Simulation summary

orthorhombic Rh₂Ni [Immm, no. 71] | PBEsol+DMFT | theoretical band-gap energy: 0.00 eV
rhombohedral nickel(II) telluride (NiTe) [R3m, no. 160], on the lattice of PdTe | optB88-vdW | average DOS within approximately ±0.2 eV of the Fermi level: 0.758 states/eV per atom
tetragonal WCrV [I4mm, no. 107] | SCAN+rVV10 | formation enthalpy: -0.01 eV/atom
trigonal Zn₂MgF₆ [P-31m, no. 162], at 4 GPa | DD-RSH-CAM | theoretical band-gap energy: 11.82 eV
HfTi2CuAu2Al3 [Amm2] | r²SCAN (remark: doubtful: the average over energy may be far from the value at the Fermi level itself, and can even change the other way) | average DOS within approximately ±0.2 eV of the Fermi level: 0.544 states/eV per atom
Ba2MnH7 [Cm], on the lattice of Ba2ReH7 | HSE06 | lowest optical phonon frequency at Γ (imaginary shown as negative): 27.07 cm⁻¹
tetragonal InIr₃V₂ [P4/mmm, no. 123] | HISS (remark: doubtful: the cells may be in different spin or electronic states, so their differences needn't come from the stated change) | average DOS within approximately ±0.4 eV of the Fermi level: 0.505 states/eV per atom
t-hafnium oxide, +1.5% biaxial strain in the (110) plane | r²SCAN | lattice parameter a: 3.577 Å | c-axis length: 5.251 Å | crystal density: 10.40 g cm⁻³ | mean nearest-neighbour (NN) spacing: 2.051 Å | minimum first-shell coordination distance d_min of Hf: 2.051 Å | distance from hafnium to the furthest atom in its first coordination sphere: 2.415 Å [measured: unstrained HfO2 (phase not stated): density 10.108 g/cm³ (X-ray diffraction)]
IrAsTe [P213], on the lattice of IrSbTe | r²SCAN | mean nearest-neighbour (NN) spacing: 2.647 Å | As-site bond length averaged over the 4 nearest neighbours: 2.640 Å
NiCu4 [I4/m] | r²SCAN | lattice parameter a: 5.604 Å | c-axis length: 3.561 Å | crystal density: 9.292 g cm⁻³ | mean nearest-neighbour (NN) spacing: 2.500 Å | minimum first-shell coordination distance d_min of Cu: 2.499 Å | distance from copper to the furthest atom in its first coordination sphere: 2.523 Å
monoclinic ordered BiSbS₀.₅Se₀.₅Te₂ [Cm, no. 8] | DD-r2SCANH | theoretical band-gap energy: 0.75 eV
tetragonal Ga₆PtNiCo₄ [I4/mmm, no. 139], at 10 GPa | PBEsol | lowest optical phonon frequency at Γ (imaginary shown as negative): 76.85 cm⁻¹
KRb3BrCl3F4 [Amm2] | r²SCAN | cell volume per atom: 24.6 Å3/atom
tetragonal lead dioxide (PbO₂) [I4₁/amd, no. 141], +3% biaxial strain in the (100) plane | LDA | theoretical band-gap energy: 0.00 eV [measured: unstrained PbO2 (β, P42/mnm): optical gap 1.7 eV]
monoclinic tetraarsenic pentasulfide (As₄S₅) [P2₁, no. 4] | PET-OMAD-S+D3(BJ) (machine-learned potential) | lowest optical phonon frequency at Γ (imaginary shown as negative): 34.54 cm⁻¹
monoclinic ZnMnSr₂O₂S₂ [Cm, no. 8] | HSE06 | formation enthalpy: -2.03 eV/atom
rhombohedral ordered Cd₀.₈Zn₀.₂Se₀.₄Te₀.₆ [R3m, no. 160] | vdW-DF | formation enthalpy: -0.51 eV/atom
trigonal GaIn₂N₃ [P-3m1, no. 164], -2% biaxial strain in the (0001) plane | PET-OMat-S+D3(BJ) (machine-learned potential) | cell volume per atom: 11.3 Å3/atom
rutile VO2 [P42/mnm], at 4.5 GPa | r²SCAN (remark: without LO-TO splitting) | highest Γ-point phonon frequency: 672 cm⁻¹ [measured: VO2 (low-temperature phase, P21/c) at ambient pressure: highest zone-centre phonon 710 cm⁻¹ (infrared-active, E perpendicular to a_m, infrared spectroscopy)]
hexagonal RuScGe [P-62m, no. 189] | PBEsol | average DOS within approximately ±0.2 eV of the Fermi level: 0.331 states/eV per atom
tetragonal lithium metaborate | LDA | theoretical band-gap energy: 7.12 eV [measured: LiBO2 (P21/c): optical gap 7.56 eV (vacuum-UV transmission cutoff)]
rhombohedral ordered Mg₀.₅Zn₀.₅Se [R3m, no. 160], at 1.5 GPa | HSE06 | theoretical band-gap energy: 2.86 eV
AlSCl [C2/m] | rev-vdW-DF2 (remark: without LO-TO splitting) | highest Γ-point phonon frequency: 556 cm⁻¹
CdHgZn2Se4 [Cm], -1% uniaxial strain along [100] | PET-MAD-S 1.6+D3(BJ) (machine-learned potential) (remark: without LO-TO splitting) | highest Γ-point phonon frequency: 213 cm⁻¹
monoclinic VCa₂N₃ [C2/c, no. 15] | HSE06 | theoretical band-gap energy: 1.39 eV
orthorhombic Tl₃NaBr₄ [Cmmm, no. 65], +3% uniaxial strain along [010] | LAK | theoretical smallest valence-to-conduction band gap at the same k-point: 2.556 eV
Cs2SiCl4Br2 [I4/mmm] | HSE06 (remark: without LO-TO splitting) | highest Γ-point phonon frequency: 421 cm⁻¹
K2Sb2SSe3 [P1] | PBEsol | formation enthalpy: -0.69 eV/atom
Sr2CuN2 [I4/mmm] | PET-MAD-S 1.6 (machine-learned potential) | elastic modulus C44: 28.30 GPa | ν_H: 0.283 | speed of sound (longitudinal, polycrystalline): 5.113 km/s | shear sound speed (polycrystalline): 2.814 km/s | elastic-constant Debye temperature T_D: 354.7 K
cubic GaAgFr₂F₆ [Fm-3m, no. 225], +1.5% biaxial strain in the (111) plane | HSE03 | theoretical band-gap energy: 4.58 eV
monoclinic ordered Al₀.₂₅Ga₀.₇₅P₀.₂₅As₀.₂₅Sb₀.₅ [Pm, no. 6] | PBEsol (remark: doubtful: the gap is so narrow that the bands may be crossed or inverted) | theoretical band-gap energy: 0.10 eV
trigonal bismuth oxysulfide (Bi₂O₂S) [P-3m1, no. 164], +1% biaxial strain in the (0001) plane | HSE06 | lattice parameter a: 3.993 Å | c-axis length: 6.701 Å | crystal density: 8.651 g cm⁻³ | mean nearest-neighbour (NN) spacing: 2.428 Å | minimum first-shell coordination distance d_min of Bi: 2.293 Å | distance from bismuth to the furthest atom in its first coordination sphere: 2.401 Å